We ran LDA on C5NbW4 (Amm2, #38) and found that its density of electronic states g(E) within roughly 0.2 eV on either side of the Fermi level is 0.330 states/eV per atom.
We ran r²SCAN on CaNiPd (Imma, #74) and found that its density of electronic states g(E) within roughly 0.2 eV on either side of the Fermi level is 0.697 states/eV per atom, its direction-averaged ωp is 3.291 eV and its (ρλ)_avg over directions is 14.34 10⁻¹⁶ Ω m².
When AgHfPdRh (Pmmm, #47) is calculated with r²SCAN (remark: without LO-TO splitting), the maximum zone-center phonon frequency (no LO-TO splitting) is 213 cm⁻¹.
We ran HSE on Cu2GeO4 (C2/c, #15) (uniaxially strained by +2.4% along [100]) and found that its computed Eg^dir is 3.754 eV, its maximum spin magnetic moment on a single atom is 0.767 Bohr magnetons, its energy relative to the unstrained structure is 5.181 meV per atom and its tension-positive uniaxial stress is 6.440 GPa. In experiments on unstrained Cu2GeO4 (I41/amd), the ordered moment is 0.89 μB (for Cu, 2 K, neutron powder diffraction).
We ran rVV10 on CrFeMn2Ti2 (C2/m, #12) (remark: doubtful) and found that its density of electronic states g(E) within roughly 0.2 eV on either side of the Fermi level is 0.964 states/eV per atom, its spin polarization near EF is 10.71 % and its maximum spin magnetic moment on a single atom is 1.329 Bohr magnetons.
When titanium(IV) oxide (C2/m, #12) is calculated with DD-r2SCANH, the computed Eg^dir is 4.667 eV. In experiments on TiO2 (anatase, I41/amd), the smallest direct gap is 3.5 eV.
When dinickel boride (I4/mcm, #140) (-2% equibiaxial strain in (001)) is calculated with r²SCAN, the cell volume per atom is 8 Å3/atom. Experimentally, unstrained Ni2B (I4/mcm) has a volume of 8.82 Å³/atom (diffraction).
We ran PET-OMat-S (machine-learned potential) on AlAu2BaGa (I-4m2, #119) and found that its cell volume per atom is 24 Å3/atom.
We ran PET-OMat-S+D3(BJ) (machine-learned potential) on Ga2Mg2S2Se3 (P-3m1, #164) and found that its frequency of the lowest Γ-point optical mode (negative values denote imaginary frequencies) is 33.22 cm⁻¹.
When LaGaOSe2 (Pbcm) is calculated with HSE (remark: doubtful), the mh* (harmonic average over directions) is 0.474 m0.
When NaGaSe2S (Cm) is calculated with HSE, the formation enthalpy is -0.5 eV per atom.
We ran SCAN+rVV10 on Bi3GaSeTe5 (Pm, #6) (remark: doubtful: it includes the strain energy of another functional's geometry) and found that its formation enthalpy is -0.2 eV per atom.
We ran WC on CGa2NV4 (P-3m1, #164) (remark: doubtful: the average over energy may be far from the value at the Fermi level itself, and can even change the other way) and found that its density of electronic states g(E) within roughly 0.2 eV on either side of the Fermi level is 0.637 states/eV per atom.
When GaAl2As3 (C222) (on the lattice of GaAl2P3) is calculated with HSE, the computed energy band gap is 1.9 eV.
When PMCA copper zinc tin sulphide (-3.6% equibiaxial strain in (001)) is calculated with HSE, the computed Eg^dir is 1.244 eV, the energy relative to the unstrained structure is 15.47 meV per atom and the average of the two in-plane principal stresses (tension taken as positive) is -3.501 GPa.
We ran HISS+SOC on Cd3S4Sb2Te2 (R-3m, #166) (fixed Ca3Sb2S4Te2 cell) and found that its computed Eg^dir is 1.553 eV.
We ran SCAN on MgIn2HfO6 (R3) (-4.5% uniaxial strain along [11-20]) and found that its computed energy band gap is 3.2 eV.
When Al2In2PSb3 (R3m, #160) is calculated with r2SCAN+D3(BJ), the cell volume per atom is 29 Å3/atom.
When Ga3PAs2 (P63mc) is calculated with HSEsol, the computed energy band gap is 1.5 eV.
We ran PBEsol+D3 on trifluorophosphine sulfide (Pmn2_1, #31) (at 0.5 gigapascals) and found that its cell volume per atom is 16 Å3/atom.
We ran HSE on Na3AgO2 (Ibam) and found that its computed energy band gap is 2.3 eV.
When cubic dimagnesium silicide (+2.4% axial strain along [001] at fixed cross-section) is calculated with GGA-PBEsol (remark: without LO-TO splitting), the maximum zone-center phonon frequency (no LO-TO splitting) is 270 cm⁻¹. Measurements on unstrained Mg2Si (Fm-3m) find a highest zone-centre phonon of 267 cm⁻¹ (at 300 K).
We ran r²SCAN on AgBa2Br6Rb (R3, #146) and found that its crystal density is 3.942 g/cm^3, its nearest-neighbor distance averaged over all atoms is 3.036 angstrom, its unit-cell parameter a is 8.059 angstrom, its length of lattice vector c is 21.29 angstrom and its ⟨d⟩ from the Rb site to its 6 NNs is 3.398 angstrom.
We ran PBEsol+D3(BJ) on CdMg5S3Se3 (Pmm2, #25) and found that its formation enthalpy is -1.3 eV per atom.